Formula	Symmetry	Case	experiment	Functional	Remark	Highest zone-center phonon frequency [cm⁻¹]
ordered RuGe0.5Si0.5	Pmc21	-	-	MACE-MPA-0 (machine-learned potential)	without LO-TO splitting	346
Hf2NbC2N	P3m1	-	-	PET-MAD-S 1.6 (machine-learned potential)	without LO-TO splitting	647
PtFe3	P4/mmm	same cell size and shape as MnFe3	-	MACE-MPA-0 (machine-learned potential)	without LO-TO splitting	291
Li2InSn	Fm-3m	under 6 GPa	-	PET-OMAD-S (machine-learned potential)	without LO-TO splitting	346
Pb2ZrTiO6	Pmm2	-	-	rVV10+U	without LO-TO splitting	690
BN	P-6m2	-1% biaxial strain in the (0001) plane	unstrained BN (hexagonal, P63/mmc): highest zone-centre phonon = 1370 cm⁻¹ (Lorentz oscillator parameters from literature infrared data)	DFT (LDA)	without LO-TO splitting	1454
BAs	-	sheet	-	DFT (LDA)	without LO-TO splitting	847
YGaN2	P4/mmm	-	-	PET-OMat-S (machine-learned potential)	without LO-TO splitting	530
cubic LaAlO3	Pm-3m	+2% biaxial strain in the (111) plane	-	PET-OMat-S (machine-learned potential)	without LO-TO splitting	615
wurtzite MgO	P63mc	+3% biaxial strain in the (11-20) plane, other dimensions held	unstrained MgO (rocksalt, Fm-3m): highest zone-centre phonon = 396 cm⁻¹ (single crystal, 300 K, infrared spectroscopic ellipsometry)	DFT (PBEsol)	without LO-TO splitting	501
beta-CoAl	-	same cell size and shape as CoFe	-	DFT (PBE)	without LO-TO splitting	334
Hf3TiSe8	P-4m2	-	-	MACE-MPA-0+D3(BJ) (machine-learned potential)	without LO-TO splitting	231
YAlPAs	R3m	same cell size and shape as InAlPAs	-	DFT (LDA)	without LO-TO splitting	394
TiMo	Cmmm	-	-	optB88-vdW	without LO-TO splitting	226
InGaSe3	R32	-	-	DFT (LDA)	without LO-TO splitting	221
In3Na5O4	Pm	-	-	SevenNet-l3i5 (machine-learned potential)	without LO-TO splitting	449
ordered Sc0.25Ga0.75N	Pm-3m	(110) in-plane biaxial strain of +1.5%	-	DFT (PBE)	without LO-TO splitting	550
ordered Ga0.4In0.6P0.6As0.4	Imm2	-	-	GFN1-xTB (tight binding)	without LO-TO splitting	354
Pb3Se2Te	P-3m1	(0001) in-plane biaxial strain of -0.75%	-	MACE-MPA-0 (machine-learned potential)	without LO-TO splitting	168
SiSn	Fm-3m	+1.5% biaxial strain in the (001) plane, other dimensions held	-	GFN1-xTB (tight binding)	without LO-TO splitting	317
ordered In0.5Ga0.5P	P3m1	(0001) in-plane biaxial strain of -2.4%	unstrained In0.5Ga0.5P (alloy, F-43m): highest zone-centre phonon = 372 cm⁻¹ (infrared transmission)	DFT (PBEsol)	without LO-TO splitting	363
B2NP	R3m	-	-	DFT (PBEsol)	without LO-TO splitting	988
GaAl2Sb2As	P3m1	(10-10) in-plane biaxial strain of +2%	-	PET-OMAD-S (machine-learned potential)	without LO-TO splitting	330
β′-MgAg	-	ε_[110] = +1.5%, uniaxial	-	PET-OMAD-S (machine-learned potential)	without LO-TO splitting	214